Relaxed structures from a DFT study of Ta on Si's site in HfSiO4 (I41/amd)

They can include metastable forms and reference structures, such as a clean host or a free molecule. Learned potentials proposed many of the starting structures, and made any amorphous part.

A periodic cell (Hf16O64Si15Ta, net moment 1 μB), relaxed in DD-RSH-CAM with forces of up to 0.31 eV/Å left:
96
Lattice="6.5812 -6.5812 5.9708 6.5812 6.5812 5.9708 -6.5812 -6.5812 5.9708" pbc="T T T"
O -1.188 -1.607 2.629
O 1.213 -1.624 2.668
Si -0.003 -1.641 3.728
Hf 3.327 1.629 3.795
O 3.328 -0.451 4.147
O 3.303 -2.862 4.163
O -0.006 -2.858 4.792
O -0.061 -0.454 4.826
Hf -0.001 -4.941 5.222
Si 3.292 -1.648 5.223
O 4.487 -5.001 5.619
O -4.487 -4.88 5.62
O -2.083 -4.934 5.654
O 2.084 -4.947 5.653
O 4.516 1.639 5.663
O 2.105 1.66 5.746
O 2.079 -1.638 6.284
O 4.489 -1.614 6.299
Hf 6.594 4.893 6.65
Si -3.299 -4.937 6.719
Si 3.299 -4.944 6.718
Hf -0.011 -1.666 6.698
Hf 6.571 -1.613 6.65
Si 3.327 1.648 6.765
O 6.768 -6.232 6.882
O 6.393 -3.649 6.882
O 0.002 -6.139 7.12
O -0.002 -3.742 7.119
O 6.576 0.441 7.14
O 6.587 2.841 7.14
O -3.316 -6.153 7.778
O 3.334 -6.128 7.817
O -3.333 -3.752 7.817
O 3.316 -3.728 7.778
O 3.331 0.439 7.829
O 3.349 2.86 7.824
Hf -3.291 -8.231 8.208
Hf 3.305 -8.217 8.21
Si 0 -4.94 8.199
Ta 6.582 -4.939 8.209
Hf 3.292 -1.65 8.21
Si 6.582 1.641 8.218
O -1.202 -8.19 8.587
O 1.219 -8.173 8.592
O -1.218 -1.707 8.592
O 1.202 -1.691 8.587
O 5.369 -1.676 8.639
O 7.77 -1.693 8.6
O -1.199 -4.945 9.278
O 1.2 -4.935 9.277
O 5.382 1.643 9.296
O 7.78 1.639 9.297
O 7.873 -5.13 9.534
O 5.29 -4.751 9.535
Si 0.007 -8.195 9.651
Si -0.006 -1.685 9.651
Si 6.585 -1.658 9.698
Hf 9.855 1.63 9.715
Hf 3.307 1.652 9.719
Hf 3.254 -4.929 9.769
O 3.305 -9.418 10.109
O 3.292 -7.012 10.133
O 9.872 -2.868 10.133
O 3.254 -2.849 10.117
O 9.859 -0.464 10.109
O 3.279 -0.437 10.133
O 0.018 -9.417 10.669
O -0.018 -0.463 10.669
O -0.002 -7.006 10.753
O 0.002 -2.875 10.753
O 6.644 -2.846 10.797
O 6.588 -0.442 10.763
Hf 0.001 -11.521 11.08
Si 3.286 -8.226 11.193
Hf 0.001 -4.941 11.195
Si 3.289 -1.651 11.193
Si 9.877 -1.654 11.194
Hf 6.581 -4.94 11.306
O 2.066 -4.938 11.634
O 4.478 -4.96 11.719
O 2.072 -8.231 12.254
O 4.478 -8.244 12.279
O 2.092 -1.685 12.27
O 4.503 -1.661 12.254
O 8.686 -1.636 12.28
O 11.091 -1.649 12.255
Si 3.255 -4.947 12.736
Hf 6.592 -1.634 12.668
O 6.581 -6.158 13.128
O 6.583 -3.722 13.128
O 3.233 -6.16 13.795
O 3.25 -3.738 13.799
Hf 3.275 -8.245 14.177
Si 6.582 -4.94 14.18
O 5.363 -4.942 15.23
O 7.8 -4.938 15.23

A periodic cell (Hf16O64Si15Ta, charge -2, net moment 1 μB), relaxed in DD-RSH-CAM with forces of up to 0.23 eV/Å left:
96
Lattice="6.5812 -6.5812 5.9708 6.5812 6.5812 5.9708 -6.5812 -6.5812 5.9708" pbc="T T T"
O 1.196 -1.625 2.643
O -1.206 -1.549 2.648
Si 0 -1.629 3.725
Hf 3.163 1.646 3.74
O 3.3 -0.43 4.135
O 3.294 -2.824 4.15
O -0.002 -2.86 4.776
O 0.013 -0.471 4.846
Hf 0.091 -4.937 5.24
Si 3.285 -1.623 5.216
O -4.457 -4.935 5.587
O 2.181 -4.937 5.624
O 4.538 -4.934 5.55
O -2.062 -4.936 5.653
O 2.158 1.644 5.711
O 4.561 1.646 5.672
O 2.075 -1.575 6.272
O 4.488 -1.643 6.293
Hf 6.586 -1.632 6.645
Hf 6.586 4.925 6.645
Si -3.294 -4.936 6.705
Hf 0.004 -1.648 6.694
Si 3.477 -4.935 6.818
Si 3.369 1.645 6.75
O 6.637 -6.231 6.893
O 6.638 -3.639 6.895
O -0.013 -6.138 7.114
O -0.013 -3.735 7.113
O 6.607 0.442 7.143
O 6.607 2.851 7.144
O 2.937 -6.227 7.714
O 2.934 -3.643 7.712
O -3.349 -6.148 7.765
O -3.347 -3.723 7.765
O 3.352 0.438 7.82
O 3.351 2.853 7.82
Hf -3.312 -8.234 8.202
Hf 3.261 -8.212 8.197
Si -0.063 -4.936 8.198
Ta 6.096 -4.936 8.167
Hf 3.262 -1.66 8.197
Si 6.6 1.646 8.217
O -1.224 -8.189 8.583
O 1.192 -8.194 8.598
O -1.224 -1.686 8.582
O 1.193 -1.677 8.6
O 5.376 -1.739 8.616
O 7.778 -1.664 8.615
O -1.279 -4.936 9.244
O 1.107 -4.936 9.31
O 5.394 1.645 9.284
O 7.781 1.643 9.314
Hf 3.234 -4.936 9.49
O 7.739 -4.936 9.47
Si -0.019 -8.193 9.649
Si -0.02 -1.679 9.649
Si 6.581 -1.662 9.695
Hf 3.337 1.645 9.717
Hf 9.862 1.646 9.748
O 5.214 -4.951 9.849
O 3.302 -9.414 10.116
O 3.277 -7.005 10.081
O 3.283 -2.869 10.081
O 9.881 -2.861 10.106
O 3.302 -0.459 10.116
O 9.878 -0.466 10.12
O -0.008 -9.411 10.67
O -0.012 -0.46 10.668
O 6.579 -0.433 10.748
O -0.022 -7.006 10.751
O -0.022 -2.865 10.751
O 6.588 -2.823 10.813
Hf 0.044 -11.517 11.092
Si 3.292 -8.191 11.17
Hf 0.024 -4.936 11.188
Si 3.293 -1.682 11.17
Si 9.867 -1.667 11.186
Hf 6.621 -4.937 11.322
O 2.164 -4.936 11.604
O 4.709 -4.924 12.123
O 2.081 -8.189 12.234
O 2.079 -1.684 12.231
O 8.655 -1.713 12.241
O 4.487 -8.194 12.253
O 4.486 -1.677 12.256
O 11.068 -1.646 12.264
Hf 6.585 -1.643 12.665
Si 3.294 -4.933 12.766
O 6.72 -6.18 13.162
O 6.728 -3.691 13.162
O 3.173 -6.154 13.832
O 3.165 -3.716 13.835
Hf 3.27 -8.219 14.173
Si 6.622 -4.935 14.172
O 5.392 -4.933 15.202
O 7.827 -4.937 15.252

A periodic cell (Hf16O64Si15Ta, charge -3), relaxed in DD-RSH-CAM with forces of up to 0.12 eV/Å left:
96
Lattice="6.5812 -6.5812 5.9708 6.5812 6.5812 5.9708 -6.5812 -6.5812 5.9708" pbc="T T T"
O -1.217 -1.678 2.65
O 1.188 -1.643 2.624
Si -0.004 -1.657 3.707
Hf 3.272 1.651 3.798
O 3.298 -2.833 4.139
O 3.298 -0.437 4.155
O 0.027 -2.864 4.771
O 0.03 -0.483 4.812
Hf -0.087 -4.955 5.179
Si 3.296 -1.639 5.222
O -1.982 -4.999 5.436
O -4.439 -5.026 5.462
O 2.113 -4.936 5.623
O 4.521 -4.885 5.658
O 2.105 1.647 5.723
O 4.514 1.628 5.659
O 2.093 -1.661 6.279
O 4.498 -1.587 6.284
Hf 6.567 4.855 6.63
Si 3.292 -4.939 6.713
Hf 0.02 -1.681 6.676
Hf 6.591 -1.719 6.673
Si 3.319 1.638 6.76
O 6.404 -6.316 6.909
O 6.668 0.406 7.041
Si -4.243 -4.834 7.058
O -0.012 -3.752 7.111
O 6.639 2.806 7.071
O -0.009 -6.176 7.15
O 3.3 -6.171 7.762
O -3.489 -6.106 7.845
O 3.237 -3.758 7.812
O -3.336 -3.691 7.819
O 3.301 0.423 7.799
O 3.357 2.864 7.791
O 5.827 -3.095 7.869
Ta 6.588 -4.775 7.957
Si 6.652 1.593 8.134
Hf 3.289 -8.254 8.21
Hf -3.317 -8.162 8.194
Si -0.036 -4.954 8.185
Hf 3.375 -1.646 8.224
O 1.192 -8.269 8.596
O -1.231 -8.243 8.597
O -1.206 -1.704 8.575
O 1.221 -1.733 8.56
O 7.774 -1.613 8.633
O 5.274 -1.091 8.835
O 7.833 1.612 9.228
O 5.438 1.667 9.151
O 1.176 -4.962 9.26
O -1.232 -4.949 9.266
O 5.284 -5.153 9.484
O 7.806 -4.873 9.521
Si 0.017 -1.733 9.619
Si -0.019 -8.258 9.66
Hf 3.309 -4.956 9.731
Si 6.531 -1.579 9.683
Hf 9.865 1.663 9.719
Hf 3.413 1.603 9.775
O 3.289 -9.432 10.099
O 3.238 -7.044 10.121
O 3.35 -2.861 10.128
O 9.881 -2.839 10.13
O 3.132 -0.479 10.096
O 9.903 -0.435 10.13
O -0.014 -7.03 10.689
O -0.006 -2.92 10.713
O 6.47 -2.811 10.745
O 0.019 -0.536 10.661
O -0.023 -9.441 10.755
O 6.735 -0.444 10.83
Hf 0.046 -11.614 11.053
Hf 0.004 -4.995 11.144
Si 3.296 -8.252 11.187
Hf 6.548 -4.952 11.181
Si 3.273 -1.637 11.183
Si 9.869 -1.642 11.195
O 2.079 -4.935 11.598
O 4.471 -4.923 11.699
O 4.503 -8.215 12.246
O 2.067 -1.692 12.25
O 11.078 -1.692 12.248
O 2.097 -8.26 12.262
O 8.674 -1.674 12.272
O 4.467 -1.579 12.264
Hf 6.574 -1.638 12.643
Si 3.251 -4.923 12.716
O 6.571 -6.17 13.087
O 6.557 -3.727 13.061
O 3.251 -6.142 13.768
O 3.235 -3.707 13.771
Si 6.582 -4.938 14.126
Hf 3.279 -8.242 14.181
O 5.347 -4.93 15.175
O 7.8 -4.907 15.159

A periodic cell (Hf16O64Si15Ta, charge -4, net moment 1 μB), relaxed in DD-RSH-CAM with forces of up to 0.25 eV/Å left:
96
Lattice="6.5812 -6.5812 5.9708 6.5812 6.5812 5.9708 -6.5812 -6.5812 5.9708" pbc="T T T"
O 1.244 -1.645 2.616
O -1.158 -1.418 2.59
Si 0.143 -0.661 3.368
Hf 3.061 1.591 3.818
O 3.296 -2.901 4.17
O 3.249 -0.503 4.153
O -0.15 -2.989 5.031
O -0.038 -0.51 4.975
Si 3.251 -1.696 5.231
Hf -0.02 -4.875 5.28
O -2.087 -5.201 5.554
O 4.467 -4.988 5.634
O 2.084 -4.984 5.668
O -4.44 -4.842 5.657
O 2.052 1.64 5.729
O 4.474 1.614 5.723
O 2.068 -1.688 6.316
O 4.46 -1.627 6.298
Hf -0.09 -1.792 6.644
Si 3.292 -4.952 6.733
Si -3.198 -4.89 6.72
Hf 6.547 -1.685 6.681
Hf 6.588 4.943 6.655
Si 3.275 1.638 6.777
O 6.699 -6.174 6.909
O 6.405 -3.648 6.928
O 6.549 0.456 7.144
O 6.558 2.864 7.145
O -0.022 -6.206 7.196
O 0.104 -3.818 7.261
O -2.575 -3.568 7.341
O -3.249 -6.117 7.787
O 3.305 -6.145 7.813
O 3.27 -3.741 7.793
O 3.25 0.426 7.833
O 3.294 2.857 7.83
Hf -3.312 -8.225 8.203
Hf 3.369 -8.214 8.235
Hf 3.238 -1.671 8.207
Si 6.562 1.663 8.223
Si -0.026 -5.019 8.293
O 8.606 -3.951 8.406
Ta 6.938 -4.937 8.459
O -1.21 -8.208 8.609
O 1.229 -8.201 8.619
O -1.256 -1.701 8.623
O 1.198 -1.716 8.633
O 7.721 -1.552 8.601
O 5.318 -1.664 8.663
O 5.337 1.629 9.252
O 7.754 1.652 9.31
O -1.228 -5.012 9.364
O 1.192 -5.018 9.352
O 5.272 -4.761 9.493
Si 0.006 -8.208 9.664
Si -0.036 -1.69 9.656
Si 6.555 -1.643 9.704
Hf 9.835 1.579 9.723
Hf 3.291 -4.937 9.772
Hf 3.303 1.625 9.75
O 3.382 -9.419 10.133
O 3.236 -7.023 10.115
O 3.239 -2.872 10.137
O 3.234 -0.477 10.106
O 9.923 -2.889 10.167
O 9.847 -0.469 10.159
O -0.007 -9.429 10.679
O -0.026 -0.473 10.696
O -0.012 -7.039 10.783
O -0.019 -2.88 10.763
O 6.641 -2.869 10.763
O 6.572 -0.475 10.804
Hf -0.008 -11.497 11.217
Si 3.303 -8.211 11.204
Hf -0.06 -4.958 11.217
Si 3.288 -1.663 11.188
Si 9.877 -1.67 11.204
Hf 6.493 -4.995 11.311
O 2.018 -4.955 11.671
O 4.404 -4.974 11.721
O 2.061 -8.316 12.238
O 4.5 -1.692 12.248
O 4.448 -7.966 12.277
O 2.096 -1.667 12.259
O 8.686 -1.675 12.292
O 11.082 -1.671 12.273
Hf 6.599 -1.649 12.674
Si 3.199 -4.99 12.768
O 6.592 -6.172 13.196
O 6.572 -3.721 13.174
O 3.181 -6.185 13.838
O 3.238 -3.75 13.801
Hf 3.225 -8.466 14.14
Si 6.572 -4.956 14.226
O 5.345 -4.943 15.27
O 7.788 -4.927 15.289

A periodic cell (Hf16O64Si15Ta, charge -1, net moment 2 μB), relaxed in DD-RSH-CAM with forces of up to 0.12 eV/Å left:
96
Lattice="6.5812 -6.5812 5.9708 6.5812 6.5812 5.9708 -6.5812 -6.5812 5.9708" pbc="T T T"
O -1.186 -1.596 2.624
O 1.218 -1.61 2.671
Si -0.003 -1.621 3.725
Hf 3.285 1.633 3.813
O 3.301 -2.857 4.165
O 3.331 -0.448 4.151
O -0.005 -2.857 4.779
O -0.079 -0.476 4.863
Hf 0.001 -4.937 5.226
Si 3.292 -1.645 5.224
O 4.462 -5.015 5.588
O -4.461 -4.859 5.586
O -2.079 -4.931 5.67
O 2.079 -4.943 5.671
O 4.522 1.64 5.669
O 2.118 1.694 5.789
O 2.08 -1.635 6.284
O 4.489 -1.606 6.298
Hf 6.568 -1.653 6.638
Hf 6.592 4.942 6.637
Si -3.315 -4.934 6.724
Si 3.315 -4.94 6.724
Hf -0.013 -1.666 6.696
O 6.81 -6.204 6.784
O 6.354 -3.67 6.785
Si 3.347 1.658 6.783
O 0 -6.134 7.119
O -0.001 -3.739 7.118
O 6.575 0.439 7.144
O 6.589 2.85 7.144
O -3.327 -6.154 7.778
O 3.342 -6.123 7.826
O -3.342 -3.751 7.826
O 3.327 -3.719 7.778
O 3.345 0.441 7.838
O 3.375 2.87 7.84
Hf -3.293 -8.224 8.211
Hf 3.313 -8.205 8.208
Si 0 -4.937 8.205
Ta 6.581 -4.937 8.212
Hf 3.294 -1.65 8.209
Si 6.581 1.644 8.216
O -1.202 -8.174 8.582
O 1.226 -8.143 8.581
O -1.225 -1.731 8.58
O 1.203 -1.7 8.583
O 5.363 -1.683 8.643
O 7.768 -1.697 8.594
O -1.205 -4.943 9.276
O 1.206 -4.93 9.277
O 5.384 1.646 9.303
O 7.779 1.644 9.302
Si 0.014 -8.171 9.638
O 7.849 -5.168 9.636
O 5.313 -4.705 9.637
Si -0.013 -1.703 9.638
Si 6.585 -1.671 9.696
Hf 9.853 1.63 9.728
Hf 3.31 1.658 9.725
Hf 3.296 -4.924 9.781
O 3.312 -9.406 10.106
O 3.294 -7.008 10.138
O 9.868 -2.866 10.139
O 3.25 -2.844 10.122
O 9.851 -0.467 10.106
O 3.28 -0.436 10.136
O 0.05 -9.401 10.632
O -0.049 -0.473 10.631
O 6.586 -0.435 10.749
O -0.004 -6.996 10.753
O 0.005 -2.877 10.752
O 6.66 -2.817 10.834
Hf -0.001 -11.518 11.09
Si 3.286 -8.223 11.196
Hf -0.001 -4.936 11.194
Si 9.877 -1.651 11.195
Si 3.289 -1.647 11.196
Hf 6.582 -4.937 11.301
O 2.06 -4.933 11.639
O 4.464 -4.987 11.759
O 2.072 -8.23 12.253
O 4.47 -8.249 12.286
O 2.093 -1.686 12.27
O 4.501 -1.658 12.256
O 8.693 -1.624 12.285
O 11.092 -1.643 12.252
Hf 6.596 -1.626 12.665
Si 3.235 -4.951 12.753
O 6.583 -6.162 13.14
O 6.58 -3.711 13.141
O 3.206 -6.162 13.811
O 3.236 -3.735 13.809
Hf 3.269 -8.25 14.184
Si 6.582 -4.937 14.181
O 5.356 -4.935 15.221
O 7.807 -4.938 15.222

A periodic cell (Hf16O64Si15Ta, charge -3, net moment 2 μB), relaxed in DD-RSH-CAM with forces of up to 0.15 eV/Å left:
96
Lattice="6.5812 -6.5812 5.9708 6.5812 6.5812 5.9708 -6.5812 -6.5812 5.9708" pbc="T T T"
O -1.22 -1.661 2.65
O 1.184 -1.621 2.62
Si -0.007 -1.639 3.704
Hf 3.293 1.654 3.799
O 3.266 -0.429 4.138
O 3.293 -2.824 4.151
O 0.019 -2.849 4.768
O 0.02 -0.465 4.804
Hf -0.098 -4.934 5.193
Si 3.279 -1.616 5.218
O -4.447 -5.034 5.452
O -1.995 -4.959 5.453
O 2.091 -4.946 5.63
O 4.478 -4.932 5.597
O 2.111 1.64 5.747
O 4.521 1.629 5.667
O 2.073 -1.654 6.276
O 4.465 -1.476 6.276
Hf 6.565 4.897 6.631
Si 3.288 -4.938 6.704
Hf 0.006 -1.679 6.672
Hf 6.577 -1.68 6.709
Si 3.329 1.639 6.771
O 6.391 -6.294 6.872
Si -4.209 -4.842 7.053
O -0.01 -3.751 7.122
O 6.659 0.431 7.072
O 6.629 2.832 7.084
O -0.011 -6.176 7.16
O 5.676 -3.279 7.395
O 3.322 -6.16 7.769
O -3.438 -6.114 7.833
O 3.186 -3.754 7.799
O -3.279 -3.703 7.821
O 3.314 0.431 7.822
O 3.36 2.869 7.802
Ta 6.657 -4.734 7.981
Si 6.647 1.627 8.148
Hf -3.314 -8.159 8.198
Hf 3.291 -8.242 8.217
Si -0.024 -4.956 8.197
Hf 3.348 -1.65 8.199
O -1.221 -8.253 8.628
O 1.192 -8.274 8.615
O -1.208 -1.716 8.57
O 1.22 -1.73 8.561
O 7.767 -1.665 8.648
O 5.335 -1.307 8.741
O 5.431 1.639 9.166
O 7.822 1.639 9.244
O -1.213 -4.96 9.286
O 1.184 -4.971 9.272
O 5.306 -5.039 9.502
O 7.837 -4.843 9.548
Si 0.013 -1.753 9.612
Si -0.008 -8.284 9.696
Hf 3.325 -4.945 9.732
Si 6.56 -1.578 9.72
Hf 9.854 1.66 9.723
Hf 3.408 1.619 9.78
O 3.28 -9.418 10.105
O 3.252 -7.03 10.123
O 3.333 -2.864 10.131
O 9.884 -2.845 10.14
O 3.221 -0.483 10.086
O 9.876 -0.448 10.119
O 0.006 -0.541 10.634
O 0.007 -7.055 10.731
O -0.005 -2.923 10.715
O -0.005 -9.474 10.784
O 6.498 -2.805 10.773
O 6.685 -0.424 10.827
Hf 0.031 -11.658 11.043
Si 3.291 -8.237 11.192
Hf 0.016 -4.992 11.159
Hf 6.557 -4.941 11.194
Si 3.288 -1.642 11.184
Si 9.86 -1.643 11.199
O 2.082 -4.934 11.609
O 4.476 -4.931 11.717
O 4.505 -8.209 12.244
O 2.073 -1.666 12.24
O 2.102 -8.239 12.278
O 8.663 -1.659 12.277
O 11.068 -1.688 12.251
O 4.478 -1.602 12.275
Si 3.252 -4.926 12.728
Hf 6.57 -1.637 12.679
O 6.568 -6.176 13.087
O 6.563 -3.73 13.08
O 3.244 -6.145 13.781
O 3.236 -3.705 13.778
Si 6.579 -4.951 14.13
Hf 3.282 -8.258 14.177
O 5.35 -4.949 15.18
O 7.791 -4.945 15.171

A periodic cell (Hf16O64Si15Ta, charge -5, net moment 2 μB), relaxed in DD-RSH-CAM with forces of up to 0.15 eV/Å left:
96
Lattice="6.5812 -6.5812 5.9708 6.5812 6.5812 5.9708 -6.5812 -6.5812 5.9708" pbc="T T T"
O -1.24 -1.657 2.651
O 1.168 -1.697 2.66
Si -0.043 -1.68 3.723
Hf 3.202 1.58 3.756
O 3.217 -2.906 4.124
O 3.284 -0.51 4.143
O -0.078 -2.889 4.786
O -0.086 -0.499 4.814
Hf 0.025 -5.032 5.154
Si 3.208 -1.723 5.205
O 1.923 -5.151 5.427
O 4.385 -4.997 5.476
O -4.489 -4.984 5.551
O -2.131 -4.955 5.644
O 4.457 1.6 5.631
O 2.069 1.622 5.734
O 2.006 -1.667 6.264
O 4.405 -1.723 6.276
Hf 6.474 -2.009 6.63
Hf 6.563 4.917 6.647
Si -3.347 -4.986 6.702
Hf -0.083 -1.715 6.689
Si 3.288 1.627 6.748
O 6.769 -6.278 6.928
Si 4.257 -4.821 7.082
O -0.008 -3.791 7.108
O 6.519 0.406 7.056
O 6.464 2.82 7.063
O -0.044 -6.208 7.151
O -3.335 -6.218 7.751
O -3.32 -3.803 7.805
O 3.263 -3.727 7.828
O 3.281 0.409 7.797
O 3.297 2.848 7.796
O 3.502 -6.123 7.875
Ta 6.542 -4.606 7.937
Si 6.483 1.602 8.123
Hf -3.339 -8.305 8.206
Hf 3.274 -8.177 8.199
Si -0.009 -4.986 8.188
Hf 3.305 -1.693 8.217
O 7.359 -2.778 8.357
O -1.254 -8.279 8.571
O 1.185 -8.251 8.581
O -1.257 -1.79 8.55
O 1.172 -1.719 8.585
O 5.345 -1.561 8.641
O 8.051 -0.838 9.199
O 5.294 1.59 9.222
O 7.675 1.776 9.157
O -1.226 -4.988 9.255
O 1.188 -4.994 9.272
O 7.834 -5.175 9.486
Si -0.042 -8.262 9.624
O 5.309 -4.763 9.558
Si -0.061 -1.757 9.623
Si 6.711 -1.672 9.599
Hf 3.263 1.621 9.708
Hf 3.283 -4.959 9.773
Hf 9.686 1.498 9.79
O 3.228 -9.446 10.108
O 3.231 -2.873 10.133
O 3.23 -0.474 10.127
O 10.23 -0.518 10.137
O 3.205 -7.054 10.153
O 9.779 -2.895 10.16
O -0.056 -9.501 10.649
O -0.06 -7.072 10.685
O -0.037 -2.943 10.714
O -0.045 -0.552 10.669
O 6.683 -2.828 10.806
O 6.32 -0.512 10.82
Hf -0.068 -11.601 11.098
Si 3.217 -8.27 11.214
Hf -0.045 -5.033 11.173
Hf 6.571 -4.955 11.17
Si 3.255 -1.676 11.193
Si 9.891 -1.652 11.196
O 2.032 -4.974 11.629
O 4.434 -5.009 11.711
O 4.435 -8.275 12.241
O 2.048 -1.723 12.25
O 2.009 -8.282 12.282
O 4.434 -1.729 12.276
O 11.064 -1.736 12.298
O 8.681 -1.566 12.261
Hf 6.543 -1.658 12.591
Si 3.218 -4.995 12.738
O 6.546 -6.203 13.092
O 6.555 -3.759 13.075
O 3.222 -6.21 13.772
O 3.196 -3.76 13.753
Si 6.53 -4.975 14.136
Hf 3.068 -8.283 14.254
O 5.318 -4.959 15.171
O 7.775 -4.972 15.169

A periodic cell (Hf16O64Si15Ta, charge -5), relaxed in DD-RSH-CAM with forces of up to 0.23 eV/Å left:
96
Lattice="6.5812 -6.5812 5.9708 6.5812 6.5812 5.9708 -6.5812 -6.5812 5.9708" pbc="T T T"
O -1.24 -1.65 2.652
O 1.172 -1.697 2.662
Si -0.042 -1.679 3.721
Hf 3.215 1.587 3.773
O 3.216 -2.898 4.126
O 3.272 -0.504 4.146
O -0.08 -2.887 4.785
O -0.076 -0.498 4.812
Hf 0.037 -5.032 5.15
Si 3.192 -1.715 5.208
O 1.932 -5.139 5.42
O 4.401 -4.957 5.478
O -2.129 -4.971 5.631
O -4.51 -4.939 5.618
O 4.449 1.603 5.636
O 2.063 1.61 5.748
O 1.99 -1.668 6.262
O 4.38 -1.706 6.291
Si -3.315 -5 6.709
Hf 6.422 -2.035 6.662
Hf -0.09 -1.719 6.69
Hf 6.567 4.929 6.652
Si 3.285 1.626 6.759
O 6.775 -6.272 6.932
Si 4.288 -4.762 7.088
O -0.016 -3.797 7.101
O 6.503 0.416 7.055
O 6.465 2.831 7.072
O -0.048 -6.213 7.154
O -3.33 -6.232 7.751
O -3.324 -3.825 7.81
O 3.222 -3.73 7.838
O 3.282 0.409 7.811
O 3.298 2.849 7.802
O 3.519 -6.107 7.865
Ta 6.543 -4.569 7.974
Si 6.48 1.61 8.124
Hf -3.332 -8.312 8.207
Hf 3.276 -8.16 8.194
Si -0.02 -4.988 8.187
Hf 3.304 -1.696 8.23
O 7.447 -2.787 8.297
O -1.262 -1.8 8.547
O -1.251 -8.299 8.572
O 1.185 -8.258 8.58
O 1.173 -1.731 8.585
O 5.367 -1.532 8.658
O -1.239 -4.976 9.248
O 8.051 -0.839 9.196
O 5.291 1.595 9.227
O 7.678 1.767 9.157
O 1.179 -4.997 9.265
O 7.843 -5.118 9.501
O 5.296 -4.854 9.495
Si -0.041 -8.269 9.634
Si -0.063 -1.782 9.618
Si 6.72 -1.662 9.602
Hf 3.26 1.633 9.712
Hf 3.252 -4.967 9.755
Hf 9.7 1.507 9.784
O 3.229 -9.449 10.107
O 3.192 -7.055 10.146
O 3.256 -2.872 10.13
O 3.216 -0.466 10.143
O 10.226 -0.504 10.139
O 9.788 -2.889 10.16
O -0.082 -7.043 10.646
O -0.051 -9.502 10.667
O -0.036 -2.965 10.708
O -0.042 -0.581 10.669
O 6.669 -2.842 10.776
O 6.342 -0.516 10.835
Hf -0.067 -11.653 11.096
Si 3.202 -8.272 11.211
Hf -0.049 -5.042 11.178
Hf 6.572 -4.968 11.172
Si 3.258 -1.679 11.197
Si 9.897 -1.645 11.194
O 2.033 -4.975 11.625
O 4.439 -4.988 11.684
O 4.427 -8.275 12.235
O 1.997 -8.295 12.275
O 2.052 -1.736 12.252
O 4.441 -1.727 12.275
O 11.067 -1.727 12.298
O 8.682 -1.569 12.256
Hf 6.546 -1.664 12.598
Si 3.226 -4.995 12.726
O 6.543 -6.206 13.09
O 6.559 -3.765 13.069
O 3.205 -3.765 13.749
O 3.23 -6.216 13.755
Si 6.533 -4.978 14.137
Hf 3.048 -8.292 14.239
O 5.316 -4.966 15.163
O 7.777 -4.978 15.175

A periodic cell (Hf16O64Si15Ta, charge -1), relaxed in HSE06 with forces of up to 0.15 eV/Å left:
96
Lattice="6.5812 -6.5812 5.9708 6.5812 6.5812 5.9708 -6.5812 -6.5812 5.9708" pbc="T T T"
O -1.202 -1.636 2.624
O 1.219 -1.614 2.677
Si -0.014 -1.622 3.729
Hf 3.282 1.633 3.79
O 3.339 -0.444 4.145
O 3.306 -2.868 4.165
O -0.003 -2.864 4.788
O -0.114 -0.467 4.868
Hf 0 -4.937 5.225
Si 3.292 -1.645 5.225
O 4.47 -5.051 5.583
O -4.469 -4.823 5.582
O -2.073 -4.934 5.662
O 2.073 -4.94 5.662
O 4.521 1.643 5.656
O 2.102 1.684 5.759
O 2.069 -1.631 6.284
O 4.493 -1.599 6.304
Si 3.314 -4.951 6.721
Si -3.314 -4.922 6.721
Hf -0.016 -1.664 6.703
Hf 6.57 -1.655 6.66
Hf 6.592 4.944 6.659
O 6.905 -6.195 6.823
O 6.258 -3.678 6.823
Si 3.336 1.654 6.768
O 0.004 -6.142 7.12
O -0.004 -3.731 7.12
O 6.568 0.432 7.139
O 6.595 2.857 7.139
O -3.322 -6.156 7.773
O 3.301 -6.139 7.826
O -3.301 -3.734 7.826
O 3.323 -3.717 7.772
O 3.337 0.433 7.829
O 3.359 2.873 7.827
Hf -3.294 -8.223 8.211
Hf 3.31 -8.208 8.209
Si 0 -4.937 8.207
Ta 6.581 -4.937 8.211
Hf 3.295 -1.65 8.21
Si 6.581 1.644 8.214
O -1.211 -8.182 8.591
O 1.228 -8.159 8.593
O -1.228 -1.715 8.593
O 1.211 -1.693 8.591
O 5.362 -1.679 8.648
O 7.784 -1.656 8.595
O -1.212 -4.95 9.281
O 1.212 -4.924 9.281
O 5.376 1.649 9.301
O 7.787 1.641 9.3
O 7.84 -5.261 9.597
O 5.322 -4.612 9.598
Si 0.009 -8.182 9.653
Si -0.009 -1.692 9.653
Si 6.596 -1.67 9.7
Hf 9.854 1.627 9.719
Hf 3.308 1.661 9.718
Hf 3.299 -4.925 9.76
O 3.312 -9.413 10.102
O 3.301 -7 10.137
O 9.862 -2.874 10.137
O 3.243 -2.848 10.116
O 9.851 -0.46 10.103
O 3.276 -0.425 10.136
O 0.041 -9.417 10.661
O -0.04 -0.457 10.661
O -0.001 -6.997 10.765
O 0.002 -2.877 10.765
O 6.696 -2.825 10.838
O 6.584 -0.429 10.758
Hf 0 -11.518 11.098
Si 3.287 -8.223 11.196
Hf 0 -4.937 11.195
Si 9.876 -1.65 11.196
Si 3.289 -1.648 11.196
Hf 6.582 -4.937 11.294
O 2.061 -4.936 11.626
O 4.48 -4.978 11.73
O 2.063 -8.237 12.255
O 4.477 -8.249 12.289
O 2.088 -1.693 12.275
O 4.512 -1.662 12.256
O 8.686 -1.624 12.288
O 11.1 -1.637 12.254
Si 3.245 -4.946 12.738
Hf 6.599 -1.628 12.673
O 6.582 -6.169 13.138
O 6.581 -3.705 13.138
O 3.222 -6.165 13.798
O 3.244 -3.726 13.8
Hf 3.271 -8.247 14.182
Si 6.582 -4.937 14.181
O 5.349 -4.936 15.224
O 7.813 -4.937 15.225
